monoclinic I2MoO2 (space group No. 15) (at 4 GPa) was studied in vdW-DF-cx, where its volume equals 22.3 Å³/atom.

C15 TaV2 (space group No. 227) was studied in r²SCAN+D3(BJ)-ATM, where its volume equals 14.8 Å³/atom. In the lab, it shows a volume of 15.29 Å³/atom (diffraction).

tetragonal HfOSc (space group No. 129) was studied in vdW-DF3-opt2, where its volume equals 14.7 Å³/atom.

Within SevenNet-0 (machine-learned potential), hexagonal BaIS6Tl (space group No. 187) is found to have a volume of 32.3 Å³/atom.

Within r2SCAN, Hg3Mg2Zn2Se7 (space group P1) is found to have a volume of 26.5 Å³/atom.

Within r2SCAN, tetragonal PtV (space group No. 123) is found to have a volume of 14.0 Å³/atom. In the lab, it shows a volume of 14.08 Å³/atom (diffraction).

Within r2SCAN, CuPtAg4 (space group C2/m) is found to have a volume of 16.0 Å³/atom.

orthorhombic C3GePb3Sn (space group No. 38) was studied in BEEF-vdW, where its volume equals 22.3 Å³/atom.

monoclinic GaTa (space group No. 11) was studied in SevenNet-0 (machine-learned potential) (remark: doubtful: it relaxed to a cell whose proportions differ from the given one's by over 8%), where its volume equals 16.3 Å³/atom.

Within PBEsol, tetragonal NiPrSi (space group No. 129) is found to have a volume of 17.8 Å³/atom.

Within rVV10, orthorhombic Br4Fe (space group No. 65) is found to have a volume of 25.9 Å³/atom.

Within r2SCAN, TaNi2Cu (space group I-4m2) is found to have a volume of 12.4 Å³/atom.

Within HSE06, trigonal ordered ZnSe0.5Te0.5 (space group No. 156) (at 1 GPa) is found to have a volume of 25.6 Å³/atom.

Within PET-OMat-S (machine-learned potential), monoclinic HgMgTe3Zn (space group No. 3) is found to have a volume of 29.9 Å³/atom.

Within r2SCAN, monoclinic GaLi2O4Sc (space group No. 10) is found to have a volume of 9.5 Å³/atom.

Within r2SCAN, ZnSe (space group P6222) is found to have a volume of 20.6 Å³/atom. Measurements on ZnSe (F-43m) find a volume of 22.76 Å³/atom (diffraction).

Within PET-OMat-S (machine-learned potential), cubic Co3Ni (space group No. 221) (at 3 GPa) is found to have a volume of 10.6 Å³/atom.

Within r²SCAN+D3(BJ), Zr4Ti4SiGe3 (space group I4mm) is found to have a volume of 17.7 Å³/atom.

trigonal CaMg2Sb2 (space group No. 164) was studied in SG4, where its volume equals 27.7 Å³/atom. In the lab, it shows a volume of 28.51 Å³/atom (diffraction).

Within rVV10, monoclinic Cl3H3S2SeZr3 (space group No. 8) is found to have a volume of 17.7 Å³/atom.

tetragonal Fe2MnNi (space group No. 139) (+2% biaxial strain in the (001) plane) was studied in MEAM (force field), where its volume equals 11.9 Å³/atom.

cubic BaSi2 was studied in SG4, where its volume equals 24.4 Å³/atom. In experiments on BaSi2 (P-3m1), the volume is 25.20 Å³/atom (diffraction).

tetragonal ordered Mg0.4Hg0.4Zn0.2S (space group No. 119) was studied in PBEsol, where its volume equals 22.9 Å³/atom.

Within r2SCAN, tetragonal Ag2Br4Zn (space group No. 82) is found to have a volume of 29.4 Å³/atom.